Computed values

- monoclinic SnAuNaSe2 (P2/c): r²SCAN volume 27 Å³/atom
- monoclinic Zn3Sb6Se2S (Cm): PET-MAD-S 1.6+D3(BJ) (machine-learned potential) volume 28 Å³/atom
- cubic AlN (aluminum nitride) (Fm-3m), (001)-plane biaxial strain: +1%: r²SCAN volume 8 Å³/atom; vs expt.: unstrained AlN (P63mc): volume 10.43 Å³/atom (diffraction)
- monoclinic Bi3Ni2Fe2Zr4Sb (C2): r²SCAN volume 20 Å³/atom
- orthorhombic HfSi2GeO8 (Cmmm): PBEsol volume 9 Å³/atom
- monoclinic Pb7SnNi2 (C2): PBEsol volume 26 Å³/atom
- tetragonal Cs2TeF4Cl2 (I4/mmm): PBEsol volume 30 Å³/atom
- AlGaN2 (R3m), +0.8% biaxial strain in the (0001) plane: r²SCAN volume 11 Å³/atom
- trigonal GaIn2TeSe2 (P3m1), uniaxially strained by -0.8% along [11-20]: PET-OMAD-S+D3(BJ) (machine-learned potential) volume 27 Å³/atom
- ZnIn2O4 (Imma): r2SCAN+D4 volume 13 Å³/atom
- orthorhombic Al3Ni6Ti2Ta (Immm): r²SCAN volume 13 Å³/atom
- monoclinic GaAl2MoSc2 (C2/m): LDA volume 17 Å³/atom
- cubic Hf3CdN4 (Pm-3m): PET-OMAD-S (machine-learned potential) volume 12 Å³/atom
- delta-Ni2Al3 (P-3m1): HSE06 volume 14 Å³/atom
- tetragonal ordered Cd0.5Hg0.25Zn0.25Se (P-4m2): r²SCAN volume 27 Å³/atom
- tetragonal GaK4Br5 (I4): LDA volume 31 Å³/atom
- rock-salt ZnO (Fm-3m): LDA volume 9 Å³/atom; vs expt.: ZnO (P63mc): volume 11.90 Å³/atom (298 K, diffraction)
- hexagonal MoO3 (molybdenum trioxide) (P63): r²SCAN volume 12 Å³/atom; vs expt.: MoO3 (Pnma): volume 12.68 Å³/atom (293 K, diffraction)
- trigonal Co2SrP2 (P3221): r²SCAN volume 16 Å³/atom; vs expt.: Co2SrP2 (I4/mmm): volume 16.71 Å³/atom (diffraction)
- trigonal SnSiC (P-3m1): r²SCAN volume 18 Å³/atom
- orthorhombic BiLi4K2As (Pmm2): r²SCAN volume 26 Å³/atom
- hexagonal Mo2ZrWS8 (P-6m2): rev-vdW-DF2 volume 19 Å³/atom
- SiGe (Cm): r²SCAN volume 21 Å³/atom
- SrIn2O4 (Fd-3m): r²SCAN volume 15 Å³/atom; vs expt.: SrIn2O4 (Pnma): volume 13.10 Å³/atom (diffraction)